Task: estimate the r2SCAN meta-GGA result for Hf₂CuGa in Fm-3m, No. 225.
Answer: V/N 17.3 Å3/atom

Task: estimate the vdW-DF-cx result for LiAgAl₂Se₃Te in P1, No. 1.
Answer: theoretical direct band gap 2.041 eV

Task: estimate the HISS result for SrCaAuAg in F-43m, No. 216.
Answer: density of states N(E) averaged over approximately E_F ± 0.2 eV 0.689 states/eV per atom, ⟨v_F⟩ 6.508 10⁵ m/s, Hill shear modulus 14.28 GPa, Young's modulus (Voigt–Reuss–Hill average) 37.75 GPa, elastic modulus C11 57.15 GPa and elastic modulus C12 24.48 GPa

Q: What does DFT (PBEsol) give for Cd₄SSe₃ in P3m1, No. 156?
A: The frequency of the lowest Γ-point optical mode (negative values denote imaginary frequencies) is 27.93 cm⁻¹, the mean κ_lat (T = 300 K) is 6.607 W/mK, the basal-plane (⊥ c) lattice thermal conductivity at T = 300 K is 6.661 W/mK, the c-axis lattice thermal conductivity at 300 K is 6.498 W/mK and the average lattice thermal conductivity of the isotopically pure crystal at 300 K is 6.781 W/mK.

Task: estimate the HSE06 hybrid DFT result for CaLaIr in I4mm, No. 107 (remark: doubtful).
Answer: density of states N(E) averaged over approximately E_F ± 0.2 eV 0.590 states/eV per atom and ⟨v_F⟩ 2.262 10⁵ m/s

Task: estimate the DFT-LDA result for LaZn₂P₂ in I4/mmm, No. 139.
Answer: V/N 17.6 Å3/atom

Q: What does HSE06 hybrid DFT give for TaVGe in P4/nmm?
A: The V/N is 15.1 Å3/atom.

Task: estimate the MACE-MPA-0 (machine-learned potential) result for Mo₄InB₂P in P-6m2, No. 187.
Answer: frequency of the lowest Γ-point optical mode (negative values denote imaginary frequencies) 67.15 cm⁻¹

Q: What does HSE06 hybrid DFT give for CsNaSn₂Sb₂ in P-3m1, No. 164 (remark: without LO-TO splitting)?
A: The maximum zone-center phonon frequency (no LO-TO splitting) is 141 cm⁻¹.

Task: estimate the TM result for AlVO4 in Cmcm.
Answer: V/N 10.7 Å3/atom

Q: What does DFT (PBEsol) give for PtCoO2 in R-3m (remark: doubtful: two programs disagree under PBEsol)?
A: The ⟨v_F⟩ is 6.260 10⁵ m/s.

Q: What does PET-MAD-S 1.6 (machine-learned potential) give for Ca₂NF in R-3m, No. 166?
A: The V/N is 15.5 Å3/atom.

Q: What does PET-OMat-S+D3(BJ) (machine-learned potential) give for CdGePSb in I2₁2₁2₁, No. 24?
A: The frequency of the lowest Γ-point optical mode (negative values denote imaginary frequencies) is 35.45 cm⁻¹.

Task: estimate the HSE06 hybrid DFT result for Li₂HgSiSSe₃ in Cm, No. 8.
Answer: ⟨d⟩ from the Li site to its 4 NNs 2.501 Å

Task: estimate the r2SCAN+SOC result for CuTe₂S in Cm, No. 8 (at the lattice parameters of AgTe₂S).
Answer: density of states N(E) averaged over approximately E_F ± 0.2 eV 0.375 states/eV per atom and ⟨v_F⟩ 4.674 10⁵ m/s

Q: What does PET-OMAD-S (machine-learned potential) give for VP in I4₁md, No. 109?
A: The V/N is 12.9 Å3/atom.
Experiment gives VP (P63/mmc) a volume of 13.62 Å³/atom (diffraction).

Q: What does r2SCAN meta-GGA give for Ga₇NAs₆ in R3m, No. 160?
A: The heat of formation is -0.33 eV per atom.

Task: estimate the DFT (PBEsol) result for Fr3CsBr4Cl4 in Amm2 (remark: without LO-TO splitting).
Answer: maximum zone-center phonon frequency (no LO-TO splitting) 241 cm⁻¹

Task: estimate the HSE06 hybrid DFT result for Sr₄TeSe₃ in Pmmm, No. 47.
Answer: theoretical bandgap energy 2.79 eV

Task: estimate the DFT (PBEsol) result for Ga₂AlBP₄ in Amm2, No. 38.
Answer: heat of formation -0.28 eV per atom

Q: What does Stillinger-Weber (force field) give for HgZn₄S₄Te in R3m, No. 160 (remark: without LO-TO splitting)?
A: The maximum zone-center phonon frequency (no LO-TO splitting) is 447 cm⁻¹.

Q: What does MACE-MPA-0 (machine-learned potential) give for Zr₂MoCu in P4/mmm, No. 123?
A: The bulk modulus B is 118 GPa.

Task: estimate the HSE06 hybrid DFT result for RbK₂TlBr₄ in P2/m, No. 10.
Answer: V/N 38.7 Å3/atom

Q: What does rVV10 give for MoSnSSe3 in P3m1 (at 1.5 GPa)?
A: The frequency of the lowest Γ-point optical mode (negative values denote imaginary frequencies) is 30.48 cm⁻¹.